First-principles data

- tetragonal ScTi₅W₂Zn₄ (I4/mmm, No. 139): PET-OMat-S (machine-learned potential) bulk elastic modulus 112 GPa
- monoclinic zinc metagermanate (C2/c, No. 15): HSE06 calculated band gap 3.9 eV
- tetragonal Nb₂MoZn (P4/mmm, No. 123), -2.25% uniaxial strain along [110]: BEEF-vdW near-Fermi-level density of states (DOS, window half-width ≈ 0.2 eV) 0.503 states/eV per atom, energy relative to the unstrained structure 5.436 meV per atom, uniaxial stress (tension positive) -4.612 GPa
- Ba3Cu2O5 (Immm): CHGNet 0.3.0 (machine-learned potential) Voigt–Reuss–Hill shear modulus 36.18 GPa, VRH-averaged elastic modulus E 95.30 GPa, Voigt-Reuss-Hill Poisson ratio ν_VRH 0.317, longitudinal sound velocity v_l (polycrystalline) 4.698 km s⁻¹, transverse acoustic velocity v_T in polycrystalline form 2.431 km s⁻¹, Debye temperature from elastic constants 316.4 K
- monoclinic Cs₂Na₂MgZnO₄ (C2, No. 5): r2SCAN+D3(BJ)-ATM low-frequency dielectric constant 10
- Sb2Se2Te (Cm): vdW-DF3-opt1 volume per atom 28 Å³/atom [expt.: Sb2Se2Te (R3m): volume 28.79 Å³/atom (diffraction)]
- tetragonal MgInBr₂Cl (P4/mmm, No. 123), +3% uniaxial strain along [110], other dimensions held: revM11 (remark: doubtful: the run may have ended in a false, metastable or unconverged electronic or spin state) calculated band gap 8.3 eV
- rhombohedral CaSc₂HfO₆ (R-3, No. 148): r²SCAN (remark: without LO-TO splitting) maximum zone-center phonon frequency (no LO-TO splitting) 643 cm^-1
- trigonal Na₂ThAs₂ (P-3m1, No. 164), -1.2% biaxial strain in the (11-20) plane: PBEsol energy relative to the unstrained structure 2.073 meV per atom, half-trace of the in-plane stress tensor (compression negative) -1.092 GPa
- LiAgGa2S4 (I-42m): PBEsol calculated band gap 1.4 eV
- trigonal Co₂AuSn₂ (P3m1, No. 156), at 3 GPa: r2SCAN+SOC near-Fermi-level density of states (DOS, window half-width ≈ 0.2 eV) 0.706 states/eV per atom, maximum site-projected spin moment 1.351 Bohr magnetons, magnitude of the largest atomic orbital magnetic moment 0.093 Bohr magnetons
- tetragonal TaPt₃Zn₂ (P4/mmm, No. 123): HSE06 near-Fermi-level density of states (DOS, window half-width ≈ 0.2 eV) 0.287 states/eV per atom, Voigt–Reuss–Hill shear modulus 92.16 GPa, VRH-averaged elastic modulus E 239.9 GPa, elastic stiffness coefficient c11 393.4 GPa, elastic stiffness coefficient c12 86.79 GPa, elastic stiffness coefficient c13 149.9 GPa
- Na2CaGeCl6 (R3), at 1 GPa: LMBJ calculated min. direct gap 4.830 eV
- tetragonal LaY₂AlC (P4/mmm, No. 123): PET-OMat-S (machine-learned potential) volume per atom 25 Å³/atom
- 6H-SiC (P63mc), +2.4% biaxial strain in the (0001) plane, other dimensions held: r²SCAN nearest-neighbor distance averaged over all atoms 1.899 Å, shortest bond length from C to its first coordination sphere 1.896 Å, maximum distance from C to its first-shell neighbors 1.923 Å
- Na2PbHgCl6 (R3), -1.5% uniaxial strain along [1-100]: r²SCAN (remark: without LO-TO splitting) maximum zone-center phonon frequency (no LO-TO splitting) 240 cm^-1
- MgCdO2 (R-3m), +2% biaxial strain in the (0001) plane: PET-OMat-S (machine-learned potential) energy relative to the unstrained structure 7.096 meV per atom, half-trace of the in-plane stress tensor (compression negative) 4.708 GPa
- monoclinic Bi₃SbO₄F₄ (Cm, No. 8): vdW-DF3-opt1 calculated min. direct gap 3.072 eV
- cubic V₃As (Pm-3n, No. 223), on the lattice of V3P: PBEsol calculated band gap 0.0 eV [expt.: unstrained V3As (A15, Pm-3n): band gap 0 eV (a metal, no gap)]
- orthorhombic SrZrSi₂O₇ (Cmcm, No. 63): r²SCAN (remark: without LO-TO splitting) maximum zone-center phonon frequency (no LO-TO splitting) 1211 cm^-1
- InAlBP3 (Pmn21): PBEsol longitudinal sound velocity v_l (polycrystalline) 6.616 km s⁻¹, transverse acoustic velocity v_T in polycrystalline form 3.778 km s⁻¹, Debye temperature from elastic constants 473.3 K
- CsRhTe2 (R-3m): PBEsol (remark: doubtful) orientationally averaged electronic relative permittivity ε_r,∞ 17.11, long-wavelength refractive index n_∞ averaged over polarisation directions 4.136
- monoclinic Mg₂CdZnSe₄ (Cm, No. 8), -0.8% biaxial strain in the (001) plane: r²SCAN (remark: without LO-TO splitting) maximum zone-center phonon frequency (no LO-TO splitting) 303 cm^-1
- Rh2PdZn3 (P4/mmm): r²SCAN (remark: without LO-TO splitting) maximum zone-center phonon frequency (no LO-TO splitting) 226 cm^-1